Simulation summary

nickel oxide Ni$_4$O$_5$ (space group I4/m, no. 87), double counting: following, kelvin: 600
functional: PBEsol+DMFT at 600 K
share of the density of states projected onto magnetic ions at the poorer gap edge in dynamical mean-field theory (0 if there is no gap or a wide band sets it): 0.0 %

LiCN (space group P6$_3$mc, no. 186)
functional: HSE06 hybrid DFT
cell volume per atom: 14.4 Å^3/atom
measured: LiCN (Pnma): volume = 17.69 Å³/atom (diffraction)